CoMn (space group No. 221)
functional: DFT-PBEsol
magnetic moment: 2.00 μ_B/atom

AuTa3Zn2 (space group No. 123)
functional: PET-OMat-S (machine-learned potential)
Hill shear modulus: 66.29 GPa
Young's modulus E in the Hill approximation: 175.0 GPa
elastic stiffness coefficient c11: 257.1 GPa
elastic stiffness coefficient c12: 104.7 GPa
elastic stiffness coefficient c13: 127.9 GPa
elastic stiffness coefficient c33: 223.1 GPa

rock-salt CaO (space group Fm-3m)
functional: optB86b-vdW
atomic volume: 13.8 Å3/atom
experiment: volume 13.92 Å³/atom (298 K, diffraction)

Pt5W (space group No. 189), +2% [1-100] uniaxial strain
functional: DFT-r2SCAN
average transverse strain: -0.682 %